Calculated properties

When Hf$_5$N$_6$Zr (P$\bar{6}$m2) ((0001) in-plane biaxial strain of -1%) is calculated with rev-vdW-DF2, the average DOS within approximately ±0.4 eV of the Fermi level is 0.261 states/eV per atom.
When Ni$_2$O$_4$Zn (Fd$\bar{3}$m) (ferromagnetically ordered) is calculated with AM05, the average DOS within approximately ±0.4 eV of the Fermi level is 0.570 states/eV per atom, the spin polarization ratio near the Fermi energy is 72.81 % and the largest local spin magnetic moment μ$_{spin}$ is 0.733 Bohr magnetons.
We ran GGA-PBE on AsIn$_8$N$_7$ (Cm) ((100) in-plane biaxial strain of -1%) and found that its average DOS within approximately ±0.4 eV of the Fermi level is 0.059 states/eV per atom, its energy difference ΔE with respect to the unstrained lattice is 2.265 meV per atom and its mean in-plane stress (negative in compression) is -2.016 GPa.
We ran r2SCAN+D3(BJ) on Al$_2$Mg (Fmmm) and found that its average DOS within approximately ±0.4 eV of the Fermi level is 0.374 states/eV per atom.
When BInNP (Amm2) is calculated with LDA, the average DOS within approximately ±0.4 eV of the Fermi level is 0.229 states/eV per atom.
When AuBa$_2$Cl$_8$In (P4mm) (at 1 gigapascals) is calculated with PBE+D4 (remark: doubtful), the average DOS within approximately ±0.4 eV of the Fermi level is 0.124 states/eV per atom.
We ran GGA-PBE on AlCTaTi (P$\bar{3}$m1) (0% unlike-species pairs, P$\bar{3}$m1 ordering) and found that its average DOS within approximately ±0.4 eV of the Fermi level is 0.317 states/eV per atom.
When RuCo3Si8 (C2/m) is calculated with r²SCAN, the average DOS within approximately ±0.4 eV of the Fermi level is 0.381 states/eV per atom.
We ran rSCAN on Nb$_3$O$_8$W (Cmmm) (at 12 gigapascals) and found that its average DOS within approximately ±0.4 eV of the Fermi level is 0.402 states/eV per atom.
When Al$_{12}$NbTa$_2$W (Pmmm) (at 20 gigapascals) is calculated with GGA-PBEsol (remark: doubtful), the average DOS within approximately ±0.4 eV of the Fermi level is 0.203 states/eV per atom.
We ran GGA-PBE on spinel Ni$_3$O$_4$ (remark: doubtful) and found that its average DOS within approximately ±0.4 eV of the Fermi level is 0.694 states/eV per atom.
We ran GGA-PBEsol on Nb$_3$O$_8$V (Cmmm) (under uniaxial strain of -3% in the [010] direction) (remark: not the ground state) and found that its average DOS within approximately ±0.4 eV of the Fermi level is 0.501 states/eV per atom, its spin polarization ratio near the Fermi energy is 28.06 %, its energy difference ΔE with respect to the unstrained lattice is 11.58 meV per atom and its tension-positive uniaxial stress is -11.21 GPa.
We ran LDA on C$_6$HfNb$_2$Ta$_2$Ti (P3m1) (+2.4% uniaxial deformation along [0001], cell otherwise fixed) and found that its average DOS within approximately ±0.4 eV of the Fermi level is 0.312 states/eV per atom, its energy difference ΔE with respect to the unstrained lattice is 10.77 meV per atom and its tension-positive uniaxial stress is 13.05 GPa.
We ran GGA-PBE on Al$_3$RuTi$_2$ (I$\bar{4}$m2) and found that its average DOS within approximately ±0.4 eV of the Fermi level is 0.539 states/eV per atom.
When Mo$_2$Si$_{10}$W$_3$ (Fmmm) is calculated with SCAN, the average DOS within approximately ±0.4 eV of the Fermi level is 0.091 states/eV per atom.
We ran r²SCAN on GePb$_5$Sn$_2$ (P3m1) (under uniaxial strain of +1.5% in the [0001] direction) and found that its average DOS within approximately ±0.4 eV of the Fermi level is 0.256 states/eV per atom.
When NbS$_8$W$_3$ (Pmm2) (+2.4% uniaxial deformation along [001], cell otherwise fixed) is calculated with GFN1-xTB (tight binding), the average DOS within approximately ±0.4 eV of the Fermi level is 0.312 states/eV per atom, the energy difference ΔE with respect to the unstrained lattice is 5.198 meV per atom and the tension-positive uniaxial stress is 3.877 GPa.
We ran GGA-PBEsol on Se$_8$W$_3$Zr (Pmm2) and found that its average DOS within approximately ±0.4 eV of the Fermi level is 0.323 states/eV per atom.
We ran LDA on Fe2PtMn9 (P4/mmm) (+3% uniaxial strain along [100]) and found that its average DOS within approximately ±0.4 eV of the Fermi level is 1.425 states/eV per atom, its energy difference ΔE with respect to the unstrained lattice is 8.717 meV per atom and its tension-positive uniaxial stress is 8.584 GPa.
We ran BLYP on TiNb4VN6 (Pmm2) (at 4 GPa) and found that its average DOS within approximately ±0.4 eV of the Fermi level is 0.541 states/eV per atom.
We ran GGA-PBEsol on CuO$_3$Zn$_2$ (P3m1) and found that its average DOS within approximately ±0.4 eV of the Fermi level is 0.445 states/eV per atom.
When Cd2ZnO3 (C2/m) is calculated with GGA-PBEsol, the average DOS within approximately ±0.4 eV of the Fermi level is 0.170 states/eV per atom.
When BaCoOS (Cmcm) (ferromagnetic (100) planes stacked antiferromagnetically) is calculated with GGA-PBEsol, the average DOS within approximately ±0.4 eV of the Fermi level is 0.698 states/eV per atom, the largest local spin magnetic moment μ$_{spin}$ is 2.131 Bohr magnetons and the energy relative to the ferromagnetically initialized state is 5.12 meV per Co atom. In experiments on BaCoOS (orthorhombic, BaZnSO type, Cmcm), the ordered moment is 3.017 μB (single crystal, for Co, 100 K, neutron Laue diffraction refinement).
We ran PBE+D3(BJ) on trigonal ReMo₃S₄Se₄ (#156) (-0.75% (0001) biaxial strain) and found that its average DOS within approximately ±0.4 eV of the Fermi level is 0.244 states/eV per atom, its spin polarization ratio near the Fermi energy is 16.55 %, its largest local spin magnetic moment μ$_{spin}$ is 0.344 Bohr magnetons, its energy difference ΔE with respect to the unstrained lattice is 1.552 meV per atom and its mean in-plane stress (negative in compression) is -1.509 GPa.
When Hf$_2$N$_6$Ti$_3$V (Cm) is calculated with GGA-PBE, the average DOS within approximately ±0.4 eV of the Fermi level is 0.409 states/eV per atom.
When Ag$_{12}$AuIn$_3$ (Pmmm) (under uniaxial strain of +0.8% in the [010] direction) is calculated with LDA, the average DOS within approximately ±0.4 eV of the Fermi level is 0.296 states/eV per atom.
We ran GFN1-xTB (tight binding) on Mo₃ReS₈ (No. 187) (remark: doubtful: it relaxed to a cell whose proportions differ from the given one's by over 8%) and found that its average DOS within approximately ±0.4 eV of the Fermi level is 0.207 states/eV per atom.
When SeTe$_3$V$_2$ (P$\bar{3}$m1) (constrained to the W$_2$SeTe$_3$ lattice) is calculated with PBE+D3(BJ), the average DOS within approximately ±0.4 eV of the Fermi level is 0.605 states/eV per atom, the spin polarization ratio near the Fermi energy is -21.44 % and the largest local spin magnetic moment μ$_{spin}$ is 0.784 Bohr magnetons.
We ran LDA on antiperovskite MgCCo3 (Pm-3m) (no spin) and found that its average DOS within approximately ±0.4 eV of the Fermi level is 0.986 states/eV per atom.
When cubic perovskite rubidium copper trifluoride (constrained to the RbFeF$_3$ lattice) is calculated with GGA-PBEsol, the average DOS within approximately ±0.4 eV of the Fermi level is 0.367 states/eV per atom, the G$_H$ is 29.76 GPa, the VRH Young's modulus is 77.18 GPa, the elastic stiffness coefficient c$_{11}$ is 92.76 GPa, the elastic stiffness coefficient c$_{12}$ is 48.52 GPa and the elastic stiffness coefficient c$_{44}$ is 36.31 GPa.
When CuCo6 (Cmcm) is calculated with LDA, the average DOS within approximately ±0.4 eV of the Fermi level is 1.137 states/eV per atom, the spin polarization ratio near the Fermi energy is -61.58 % and the largest local spin magnetic moment μ$_{spin}$ is 1.579 Bohr magnetons.
When spinel trinickel tetrasulfide is calculated with optB88-vdW, the average DOS within approximately ±0.4 eV of the Fermi level is 0.616 states/eV per atom.